{"compound": "GdBiI6", "space_group": "R-3", "method": "r²SCAN+rVV10", "ΔH_f [eV atom⁻¹]": -0.99}
{"compound": "Fe9Si3O16", "space_group": "C2", "method": "r2SCAN meta-GGA", "largest site-resolved magnetic moment [μB]": 3.54, "μ_0M_s [T]": 1.17, "magnetic energy difference ΔE = E_other − E_FM (lowest-energy other order) [meV per magnetic atom]": -82}
{"compound": "wurtzite CoO", "space_group": "P63mc", "method": "r²SCAN+rVV10", "magnetic moment [μB/atom]": 0.00}
{"compound": "rhombohedral B6Se", "space_group": "R-3m, #166", "method": "HSE06 hybrid DFT", "calculated E_g (direct) [eV]": 2.16}
{"compound": "monoclinic Sr2LiSiO4F", "space_group": "P21/m, #11", "method": "r2SCAN meta-GGA", "volume per atom [A^3/atom]": 12.6}
{"compound": "monoclinic FeCrP2", "space_group": "P21/m, #11", "method": "r2SCAN meta-GGA", "largest site-resolved magnetic moment [μB]": 1.88, "μ_0M_s [T]": 0.00, "abs((N_↑ − N_↓)/(N_↑ + N_↓)) at E_F [%]": 0.0, "magnetic energy difference ΔE = E_other − E_FM (lowest-energy other order) [meV per magnetic atom]": -27}
{"compound": "Tl2V2HBr5", "space_group": "C2/m", "method": "r²SCAN+U+rVV10", "largest site-resolved magnetic moment [μB]": 2.52, "μ_0M_s [T]": 0.00, "magnetic energy difference ΔE = E_other − E_FM (lowest-energy other order) [meV per magnetic atom]": -133}
{"compound": "hexagonal Pd2RuSc6", "space_group": "P-62m, #189", "method": "GGA-PBE", "magnetic moment [μB/atom]": 0.00}
{"compound": "rhombohedral Ru4ReNb2Ta3", "space_group": "R-3m, #166", "method": "GGA-PBE", "ΔH_f [eV atom⁻¹]": -0.29}
{"compound": "triclinic Sr2Sb2O2S3", "space_group": "P-1, #2", "method": "HSE06 hybrid DFT", "calculated energy gap [eV]": 2.02, "experiment": "Sr2Sb2O2S3 (P21/c): band gap 2.44 eV (powder, diffuse reflectance)"}
{"compound": "cubic Mg4SiN4", "space_group": "P-43m, #215", "method": "r2SCAN meta-GGA", "volume per atom [A^3/atom]": 11.3}
{"compound": "monoclinic PdNi2Cl6", "space_group": "P21/m, #11", "method": "r²SCAN+rVV10", "volume per atom [A^3/atom]": 20.4}
{"compound": "tetragonal rubidium indium diselenide", "space_group": "I4/mcm, #140", "method": "r²SCAN+rVV10", "calculated E_g (direct) [eV]": 2.26}
{"compound": "trigonal Ca2SrP2", "space_group": "P-3m1, #164", "method": "r²SCANh", "calculated E_g (direct) [eV]": 2.82, "calculated density [g/cc]": 2.66, "formation energy ΔE_cp relative to the most competing phases [meV atom⁻¹]": -44}
{"compound": "HfRe2", "space_group": "Fd-3m", "method": "GGA-PBE", "calculated density [g/cc]": 17.57, "formation energy ΔE_cp relative to the most competing phases [meV atom⁻¹]": 45, "E_coh per atom [eV atom⁻¹]": 7.71, "electronic DOS g(E_F) [per eV per atom]": 1.06}
{"compound": "tetragonal Ni2GeSe4", "space_group": "P-4m2, #115", "method": "r²SCAN+rVV10", "remark": "the magnetic order is undecided", "magnetic moment [μB/atom]": 0.00}
{"compound": "orthorhombic vanadium monoxide", "space_group": "Cmcm, #63", "system": "transition: Néel", "method": "r²SCAN+U fit to orders, Monte Carlo", "Néel point from a spin-model fit to magnetic orders [K]": 822}
{"compound": "ScNiCuGa", "space_group": "F-43m", "method": "GGA-PBE", "volume per atom [A^3/atom]": 14.4}
{"compound": "Ti2InN", "space_group": "P63/mmc", "method": "GGA-PBE", "volume per atom [A^3/atom]": 14.5}
{"compound": "monoclinic Cd2Na2O3", "space_group": "C2, #5", "method": "r2SCAN meta-GGA", "calculated energy gap [eV]": 0.85}
{"compound": "SrSnSe2", "space_group": "P21/c", "method": "HSE06 hybrid DFT", "calculated energy gap [eV]": 1.48}
{"compound": "orthorhombic V2KO4", "space_group": "Pmmn, #59", "method": "r²SCANh", "magnetic moment [μB/atom]": 0.43}
{"compound": "orthorhombic MnNa2S2", "space_group": "Ibam, #72", "method": "r2SCAN meta-GGA", "volume per atom [A^3/atom]": 21.1}
{"compound": "claudetite II (arsenic trioxide)", "method": "HSE06 hybrid DFT", "calculated energy gap [eV]": 4.45, "experiment": "band gap 4.0 eV (monoclinic)"}
{"compound": "monoclinic Ti2Al2O7", "space_group": "Cm, #8", "method": "r2SCAN meta-GGA", "ΔH_f [eV atom⁻¹]": -3.27}
{"compound": "Pa3Ni3Sb4", "space_group": "I-43d", "system": "no spin", "method": "r²SCAN+rVV10", "G [GPa]": 70.4, "Young's modulus [GPa]": 179}
{"compound": "K2U3O9", "space_group": "P4mm", "method": "r2SCAN meta-GGA", "volume per atom [A^3/atom]": 16.5}
{"compound": "tetragonal Be2ZnN2", "space_group": "P-4m2, #115", "method": "r2SCAN meta-GGA", "calculated density [g/cc]": 4.41, "E_coh per atom [eV atom⁻¹]": 4.52}
{"compound": "hexagonal Al3Ni2Y", "space_group": "P6/mmm, #191", "method": "r2SCAN meta-GGA", "ΔH_f [eV atom⁻¹]": -0.66}
{"compound": "tetragonal InZr2H", "space_group": "I4/mcm, #140", "method": "r2SCAN meta-GGA", "volume per atom [A^3/atom]": 17.7}
{"compound": "orthorhombic Cu2CsCl3", "space_group": "Cmcm, #63", "method": "r²SCAN+rVV10", "volume per atom [A^3/atom]": 24.7, "experiment": "volume 26.32 Å³/atom (diffraction)"}
{"compound": "defect stannite zinc gallium selenide", "space_group": "I-42m, #121", "method": "HSEsol", "calculated E_g (direct) [eV]": 2.07, "calculated density [g/cc]": 5.29, "formation energy ΔE_cp relative to the most competing phases [meV atom⁻¹]": 7, "experiment": "band gap 2.44 eV (defective stannite, single crystal, 0 K, temperature-dependent optical absorption); ZnGa2Se4 (tetragonal): density 5.13 g/cm³ (directly measured)"}